Calculated properties

In the lab, Lu2O3 (Ia-3) shows a shear modulus of 69.31 GPa (Mn2O3 type, polycrystal, 293 K, 96% dense, resonance), a Young's modulus of 200 GPa (ceramic) and a Poisson's ratio of 0.287 (polycrystal, 95.7% dense, 293 K, sonic resonance). Lu₂O₃ (Ia-3) was studied in MS2, where its G_iso equals 72.8 GPa, its Young's modulus (isotropic average) equals 190 GPa, its effective isotropic Poisson ratio equals 0.304, its elastic stiffness coefficient c11 equals 243 GPa, its elastic stiffness coefficient c12 equals 120 GPa and its elastic stiffness coefficient c13 equals 120 GPa.
Na₂MgC₂O₆ (R-3) was studied in revPBE, where its G_iso equals 27.9 GPa, its Young's modulus (isotropic average) equals 70.1 GPa, its effective isotropic Poisson ratio equals 0.258, its elastic stiffness coefficient c11 equals 142 GPa, its elastic stiffness coefficient c12 equals 36.0 GPa and its elastic stiffness coefficient c13 equals 11.4 GPa.